Q: What does HSE06 give for Na2CuAs [Cmcm, orthorhombic] (+1% uniaxial strain along [001])?
A: The theoretical smallest direct gap is 1.338 eV, the total energy per atom referenced to zero strain is 0.296 meV per atom and the applied uniaxial stress (σ > 0 for tension) is 0.443 GPa.

Task: estimate the r²SCAN result for LiTiPtIn [F-43m, cubic].
Answer: unit-cell edge length a 6.330 Å, density ρ 9.553 g/cc and average nearest-neighbor distance ⟨d_NN⟩ 2.741 Å

Q: What does r²SCAN give for Rh3Ir [Pm-3m]?
A: The unit-cell edge length a is 3.810 Å, the density ρ is 15.04 g/cc, the average nearest-neighbor distance ⟨d_NN⟩ is 2.694 Å, the minimum distance from Ir to its nearest neighbors is 2.694 Å and the d_max from Ir to its first coordination shell is 2.694 Å.

Q: What does PET-OMat-S+D3(BJ) (machine-learned potential) give for Na4BaAs2 [R-3m, rhombohedral] (remark: without LO-TO splitting)?
A: The highest phonon wavenumber at q = 0 (without LO–TO splitting) is 222 1/cm.

Q: What does HSE06+D3(BJ) give for SbBr3 [P-1, triclinic] (at 4 GPa)?
A: The lowest zone-center optical phonon frequency (negative if imaginary) is -37.38 1/cm.

Q: What does LDA give for SnSiGe2 [P3m1, trigonal] (+4.5% uniaxial strain along [1-100])?
A: The mean atomic volume is 24.4 Å³ per atom.

Task: estimate the PET-OMat-S (machine-learned potential) result for LiMgP [P63mc, hexagonal].
Answer: lowest zone-center optical phonon frequency (negative if imaginary) 119.5 1/cm, directionally averaged lattice thermal conductivity κ_L at room temperature 6.007 W m-1 K-1, κ_lat ⊥ c at room temperature 6.124 W m-1 K-1, c-axis lattice thermal conductivity at room temperature 5.774 W m-1 K-1 and average κ_L at room temperature (isotopically pure) 6.073 W m-1 K-1

Task: estimate the r²SCAN result for cubic V3Si.
Answer: mean atomic volume 12.8 Å³ per atom
As measured, it has a volume of 13.24 Å³/atom (diffraction).

Q: What does Stillinger-Weber (force field) give for Cd3Zn2STe4 [Imm2, orthorhombic]?
A: The mean atomic volume is 29.8 Å³ per atom.

Q: What does LDA give for CdHg2ZnTe2S2 [Cm] (remark: doubtful: it includes the strain energy of another functional's geometry)?
A: The heat of formation is -0.33 eV per atom.

Q: What does HSE06 give for YRhAu2 [I4/mmm, tetragonal]?
A: The DOS near E_F (about ±0.2 eV) is 0.232 states/eV per atom and the average electron speed at the Fermi level is 6.275 10⁵ m/s.

Task: estimate the PBEsol result for In3BSb4 [I-42m, tetragonal].
Answer: incompressibility 52 GPa

Task: estimate the PET-OMAD-S (machine-learned potential) result for Ca2CdPd2 [C2/m, monoclinic].
Answer: mean atomic volume 22.0 Å³ per atom

Task: estimate the PBEsol+D3(BJ) result for SrAlF6 [Fm-3m, cubic].
Answer: DOS near E_F (about ±0.2 eV) 1.619 states/eV per atom

Task: estimate the HSE06 result for Li3SbSe4 [P-43m, cubic].
Answer: heat of formation -0.84 eV per atom

Q: What does PBEsol give for Cs5AgCl4 [I4/mmm, tetragonal] (-0.8% uniaxial strain along [001]) (remark: without LO-TO splitting)?
A: The highest phonon wavenumber at q = 0 (without LO–TO splitting) is 139 1/cm.

Task: estimate the MACE-MPA-0 (machine-learned potential) result for Hf2CoPdGe2 [P3m1, trigonal].
Answer: stiffness matrix element C44 72.37 GPa, Poisson's ratio (Hill) 0.311, polycrystalline longitudinal elastic wave velocity v_l 4.452 km/s, shear sound speed (polycrystalline) 2.332 km/s and θ_D from elastic constants 304.7 K

Q: What does PBEsol give for CsTiO6Br [P312, trigonal]?
A: The average electron effective mass is 0.71 m₀.

Task: estimate the B1WC result for RbNaAg2Te2 [P-3m1].
Answer: mean atomic volume 28.7 Å³ per atom

Task: estimate the HSE06 result for IrSn2 [I4/mcm, tetragonal].
Answer: mean atomic volume 19.6 Å³ per atom
Experiment gives IrSn2 (Fm-3m) a volume of 21.22 Å³/atom (diffraction).

Q: What does r²SCAN+D3(BJ)-ATM give for palmierite-type Ba3P2O8?
A: The heat of formation is -3.19 eV per atom.
Experimentally, it has a formation enthalpy of -998 kcal/mol (298 K).

Q: What does PET-OMat-S (machine-learned potential) give for YCu2Si2 [I4/mmm, tetragonal]?
A: The heat of formation is -0.60 eV per atom.

Task: estimate the HSE06 result for chalcopyrite GaAlN2 (-2.25% biaxial strain in the (001) plane, other dimensions held).
Answer: theoretical energy gap 4.66 eV

Task: estimate the PET-OMat-S (machine-learned potential) result for Ga3BP4 [R3m, rhombohedral].
Answer: stiffness matrix element C44 50.24 GPa, Poisson's ratio (Hill) 0.235, empirically predicted hardness H_V 8.481 GPa, polycrystalline longitudinal elastic wave velocity v_l 6.478 km/s, shear sound speed (polycrystalline) 3.812 km/s and θ_D from elastic constants 475.9 K

Q: What does PBEsol give for Ga3AlN3P [P3m1, trigonal]?
A: The θ_D from elastic constants is 531.9 K.

Task: estimate the r²SCAN result for B4PAs2Sb [R3m, rhombohedral].
Answer: heat of formation -0.01 eV per atom

Task: estimate the HSE06 result for LiZn2ScSe4 [I-42m] (at 1 GPa).
Answer: mean atomic volume 24.1 Å³ per atom

Task: estimate the r²SCAN result for SrGa2O4 [P21, monoclinic].
Answer: hole effective mass (harmonic mean over directions) 1.604 m₀

Task: estimate the HSE06 result for CaTlSeCl [R3m, rhombohedral].
Answer: theoretical smallest direct gap 3.437 eV

Task: estimate the DD-r²SCANH result for BaCO3 [Ama2, orthorhombic] (on the lattice of SrCO3) (remark: doubtful: a control may not isolate what it is meant to, or may not be quite as described).
Answer: theoretical smallest direct gap 8.062 eV

Q: What does HSE12s give for SrCa3Ge4 [Cm, monoclinic] (+2% uniaxial strain along [100], other dimensions held)?
A: The theoretical energy gap is 0.00 eV.

Q: What does LDA give for Hf2CN [I41/amd]?
A: The DOS near E_F (about ±0.2 eV) is 0.212 states/eV per atom.